Experimentally, unstrained Cd1 O3 Sn1 (Pnma) has an optical gap of 3.0 eV (at an unstated temperature). At the GGA-PBEsol level, monoclinic Cd1 O3 Sn1 (C2/m) ((100) in-plane biaxial strain of -2.4%, no out-of-plane cell relaxation) shows a calculated minimum direct band gap of 0.747 eV.
At the PBE0@PBE level, PbAgOF (P4/nmm) shows a calculated minimum direct band gap of 2.818 eV.
At the HSE level, monoclinic As2 Ga1 In3 P2 (Cm) (-1.6% isotropic strain within the (010) plane) shows a calculated minimum direct band gap of 0.828 eV.
According to r²SCAN, tetragonal Ca1 O6 Pb1 Ti2 (P4/mmm) (under an applied pressure of 4 GPa) has a calculated minimum direct band gap of 1.909 eV.
As measured, unstrained O1 Zn1 (zinc blende, F-43m) has a band gap of 3.27 eV. At the GW (G₀W₀@PBE) level, cubic O1 Zn1 (F-43m) ((111) in-plane biaxial strain of +3%, no out-of-plane cell relaxation) shows a calculated minimum direct band gap of 1.408 eV.
When MgZnO2 (alloy, P63mc) is measured, the band gap is 4.5 eV (film). According to r²SCAN, MgZnO2 (R-3m) (-1.5% biaxial strain in the (0001) plane) has a calculated minimum direct band gap of 3.805 eV.
According to HSE06+D3(BJ), trigonal Cu2 Ga1 In1 O4 (P-3m1) has a calculated minimum direct band gap of 3.011 eV.
At the HSE06@PBE level, Ge5Si3 (Pmm2) (+0.75% uniaxial strain along [100]) shows a calculated minimum direct band gap of 1.067 eV.
According to GGA-PBE, Ba2SrTi3O9 (Pmm2) (+1.5% shear strain between [100] and [001]) (remark: doubtful: the cells may differ in a second way, such as a distortion that only some of them made, so their differences needn't come from the stated change) has a calculated minimum direct band gap of 2.599 eV.
At the WC level, orthorhombic O4 Sb1 Y1 (Cmmm) (under an applied pressure of 7.5 GPa) shows a calculated minimum direct band gap of 1.446 eV.
At the HSE level, a two-dimensional (2D) nanosheet of S3 Se1 Sn2 (uniaxially strained by +6% along a shortest lattice vector, transverse dimensions unchanged) shows a calculated minimum direct band gap of 1.870 eV.
In experiments on BeTe (F-43m), the smallest direct gap is 4.1 eV (zinc blende, 300 K, optical reflection). At the rSCAN level, B3 BeTe shows a calculated minimum direct band gap of 3.992 eV.
As measured, unstrained TlCl (Pm-3m) has a smallest direct gap of 3.42 eV. According to HSE06@PBE, TlCl (Cmcm) (-0.5% biaxial strain in the (100) plane) has a calculated minimum direct band gap of 2.870 eV.
At the DFT-LDA level, BiSbSTe2 (R3m) (-1.2% biaxial strain in the (0001) plane) shows a calculated minimum direct band gap of 0.617 eV.
According to WC, Sc2AlN3 (C2/m) (-1.5% uniaxial strain along [100]) has a calculated minimum direct band gap of 0.872 eV.
At the HSE06@PBE level, SnGe2SiO8 (Immm) shows a calculated minimum direct band gap of 3.818 eV.